First-principles data

At the DFT (PBE) level, lithium calcium aluminium fluoride (P-31c) shows a V/N of 12 Å^3/atom. When it is measured, the volume is 11.63 Å³/atom (diffraction).
According to DFT-LDA, beta-indium(II) selenide (P63/mmc) ((0001) plane strained biaxially by -3%) has a V/N of 27 Å^3/atom.
At the r2SCAN+D3(BJ) level, 1T-hafnium(IV) selenide (at 3 GPa) shows a V/N of 23 Å^3/atom.
According to DFT (PBE), the vanadium molybdenum nitride VMoN2 (P-3m1) has a V/N of 9 Å^3/atom.
According to DFT (PBE), the lutetium iron boride Lu3FeB7 (Cmcm) has a V/N of 11 Å^3/atom.
According to r2SCAN meta-GGA, the scandium copper gallium oxide ScCu2GaO4 (P-3m1) has a V/N of 12 Å^3/atom.
At the MACE-MPA-0+D3(BJ) (machine-learned potential) level, GeSiO4 (Cmmm) shows a V/N of 9 Å^3/atom.
According to vdW-DF-C09, the rubidium lanthanum molybdenum oxide RbLaMoO5 (P4/nmm) (at 3 GPa) has a V/N of 16 Å^3/atom.
According to PET-OMat-S (machine-learned potential), intermetallic Fe4CoPt3 (I4/mmm) ((001) plane strained biaxially by +2.4%) has a V/N of 14 Å^3/atom.
According to GFN1-xTB (tight binding), omega-phase titanium ((11-20) plane strained biaxially by +1.6%) has a V/N of 19 Å^3/atom. As measured, unstrained Ti (P63/mmc) has a volume of 17.66 Å³/atom (diffraction).
According to DFT (PBEsol), rhombohedral BiAlO3 has a V/N of 11 Å^3/atom.
At the PET-MAD-S 1.6 (machine-learned potential) level, rutile hafnium(IV) oxide shows a V/N of 13 Å^3/atom. Experiment gives HfO2 (P21/c) a volume of 11.53 Å³/atom (diffraction).
According to DFT (PBEsol), the gallium indium nitride Ga3InN4 (P-43m) has a V/N of 12 Å^3/atom.
According to r2SCAN+D4, CuHFCl (R3m) has a V/N of 17 Å^3/atom.
According to SevenNet-0 (machine-learned potential), Pb2SbVO6 (Pmm2) (+1% strain applied along the [010] axis) has a V/N of 14 Å^3/atom.
According to MACE-MPA-0+D3(BJ) (machine-learned potential), GaB3N3As (Pmm2) has a V/N of 12 Å^3/atom.
At the r2SCAN meta-GGA level, Al2PAs (R3m) ((0001) plane strained biaxially by +1.2%) shows a V/N of 22 Å^3/atom.
According to MACE-MPA-0+D3(BJ) (machine-learned potential), aluminium nitride (F-43m) ((111) plane strained biaxially by -2%) has a V/N of 10 Å^3/atom. As measured, unstrained AlN (P63mc) has a volume of 10.43 Å³/atom (diffraction).
According to SevenNet-l3i5 (machine-learned potential), V2W3C2N3 (Pm) has a V/N of 10 Å^3/atom.
According to SevenNet-0 (machine-learned potential), the titanium niobium vanadium oxide Ti2NbVO8 (Pmmm) ((100) plane strained biaxially by +1%) has a V/N of 11 Å^3/atom.
At the DFT (PBEsol) level, the magnesium tin arsenide MgSnAs2 (R3m) (+1.5% strain applied along the [0001] axis) shows a V/N of 28 Å^3/atom.
According to Tersoff (force field), SiGe (Imm2) ((001) plane strained biaxially by -2%) has a V/N of 21 Å^3/atom.
At the DFT (PBEsol) level, Ge5C7 (Pmm2) shows a V/N of 11 Å^3/atom.
At the r2SCAN+rVV10 level, TaTi4C5 (R-3m) shows a V/N of 10 Å^3/atom.